Within HSE06, Ti3MoCo2Cu2 [P4mm] is found to have a lowest q = 0 optical phonon frequency ν_opt (minus sign if imaginary) of 118.4 cm⁻¹.

selenium(VI) oxide [P-421c] (at 4 GPa) was studied in rev-vdW-DF2, where its mean atomic volume equals 13.0 Å³/atom. As measured, SeO3 (P-421c) at ambient pressure has a volume of 15.32 Å³/atom (diffraction).

anticotunnite dilithium oxide (at 12 GPa) was studied in r²SCAN, where its calculated energy band gap equals 7.98 eV. As measured, Li2O (Fm-3m) at ambient pressure has a band gap of 8.0 eV.

Within PET-OMAD-S (machine-learned potential), Ge3 Pb1 [R3m] is found to have a mean atomic volume of 27.1 Å³/atom.

Within GGA-PBEsol, ordered Si0.375Ge0.625O2 [P1] (at 6 GPa) (remark: doubtful) is found to have a hole effective mass (harmonic mean over directions) of 3.678 m_e.

Within r2SCAN+D3(BJ), C5H12O4 [I-4] (at 8 GPa) is found to have an average electron effective mass of 0.82 m_e.

CaBi2TiO6 [R3] (at 8 GPa) was studied in r²SCAN (remark: doubtful), where its average electron effective mass equals 1.32 m_e.

Within r2SCAN+D3(BJ), C7H4F2Se [P21/m] (at 0.5 GPa) (remark: doubtful: the cell isn't fully relaxed) is found to have a calculated energy band gap of 1.37 eV.

Pt2 Si2 U1 [I4/mmm] was studied in PET-OMat-S (machine-learned potential), where its mean atomic volume equals 17.0 Å³/atom. Measurements on Pt2 Si2 U1 (P4/nmm) find a volume of 17.07 Å³/atom (diffraction).

Nb1 Pt12 Sb2 Zr1 [I4/mmm] was studied in r²SCAN, where its C33 equals 308.1 GPa, its C44 equals 73.41 GPa, its isotropic Poisson ratio (VRH) equals 0.384, its longitudinal sound speed in the polycrystalline material equals 4.082 km s⁻¹, its transverse sound velocity v_t of the polycrystalline aggregate equals 1.773 km s⁻¹ and its Debye temperature derived from elastic moduli equals 234.9 K.

Ag1 F6 Ru1 [R-3] (-2.4% uniaxial strain along [0001]) was studied in PBEsol0, where its max. atomic spin moment m_s equals 2.253 Bohr magnetons.

Ca1 Co1 Ni1 Si2 [I-4] was studied in GGA-PBEsol, where its calculated energy band gap equals 0.00 eV.

C2 Pb1 Si1 [R3m] (on the lattice of GeSiC2) was studied in HSE06, where its density of states N(E) averaged over approximately E_F ± 0.2 eV equals 0.251 states/eV per atom.

ordered In0.75Ga0.25P [Amm2] (+2.25% biaxial strain in the (001) plane, other dimensions held) was studied in GLLB-SC, where its calculated energy band gap equals 1.00 eV. Experimentally, In0.75Ga0.25P (P63mc) has a band gap of 1.6 eV (nanostructure, 10 K, photoluminescence assigned to band-to-band emission).

Within HSE06+BSE, manganese monoselenide [P-3m1] (+2% biaxial strain in the (0001) plane) is found to have a spectral reflectance at 589 nm of 21.59 % and an optical constant n at 589 nm of 2.736. In the lab, unstrained MnSe (Fm-3m) shows a refractive index of 3.12 (at 589 nm).

magnesium boronitride [P4/mmm] (+1.5% biaxial strain in the (100) plane, other dimensions held) was studied in GW (G0W0@r2SCAN), where its calculated energy band gap equals 1.73 eV.

Within rVV10, C10H4Br2N4S4 [P21/c] (at 2 GPa) (remark: without LO-TO splitting) is found to have a highest Γ-point phonon frequency of 3170 cm⁻¹.

Within r²SCAN, Ge2 Ti1 V1 [Pmm2] (-1.5% biaxial strain in the (100) plane) is found to have a density of states N(E) averaged over approximately E_F ± 0.2 eV of 0.625 states/eV per atom, an average band velocity magnitude at E_F of 4.014 10⁵ m/s, an E_strain of 4.089 meV atom⁻¹ and a half-trace of the in-plane stress tensor (compression negative) of -2.189 GPa.

Mg3SSe2 [P3m1] was studied in r²SCAN, where its average electron effective mass equals 0.24 m_e.

Within GGA-PBEsol, Mg1 O5 Sr4 [I4/mmm] is found to have a mean atomic volume of 15.7 Å³/atom.

Within HSE06, NiAg2Mn2O6 [R3] (at 4 GPa) is found to have a calculated energy band gap of 2.94 eV.

CdZnSSe [R3m] was studied in GGA-PBEsol, where its calculated energy band gap equals 0.71 eV. When Cd0.5Zn0.5S0.5Se0.5 (wurtzite, P63mc) is measured, the band gap is 2.43 eV (film, 300 K, optical transmission).

ordered Sn1.5Ge1.5Cl8 [P1] (+1.5% uniaxial strain along [100]) was studied in r2SCAN+rVV10, where its longest Ge bond length in the first coordination shell equals 2.494 Å and its mean transverse normal strain equals -0.341 %.

digallium trisulfide [I41md] (-2% uniaxial strain along [001]) was studied in HSE06, where its mean transverse normal strain equals 0.230 %.

Within N12, Ag1 Ru7 [Fm-3m] is found to have a longitudinal sound speed in the polycrystalline material of 6.428 km s⁻¹, a transverse sound velocity v_t of the polycrystalline aggregate of 3.651 km s⁻¹ and a Debye temperature derived from elastic moduli of 503.8 K.

Within HSE06+D3, Br2 I1 Sn1 [C2/m] is found to have a mean atomic volume of 47.2 Å³/atom.

Within GGA-PBEsol, Hf2 O8 Ti1 Zr1 [C2/m] (+1.5% biaxial strain in the (001) plane) is found to have an average electron effective mass of 1.08 m_e.

Within GGA-PBEsol, Ge1 Hf3 Si3 Zr1 [Pm] is found to have a density of states N(E) averaged over approximately E_F ± 0.2 eV of 0.270 states/eV per atom.

Within HSE06, Fe1 S6 Sc3 [R-3] (spins alternating (0001) planes) (remark: doubtful: it includes the strain energy of another functional's geometry) is found to have an E − E_FM (reference started ferromagnetic) of -12.03 meV per Fe atom.

GeTiO3 [P4mm] (at 4 GPa) was studied in HSE06, where its calculated E_g^dir equals 4.059 eV and its hole effective mass (harmonic mean over directions) equals 0.578 m_e.

Within PET-OMat-S (machine-learned potential), Hg1 Sn1 Zr2 [P4/mmm] is found to have a G_VRH of 33.12 GPa, a Hill Young's modulus E_H of 89.47 GPa, a C11 of 148.0 GPa, a C12 of 70.00 GPa, a C13 of 77.77 GPa and a C33 of 151.5 GPa.

Within MN12-SX, Ba1 Hf4 O12 Sr3 [Amm2] is found to have a calculated E_g^dir of 5.646 eV.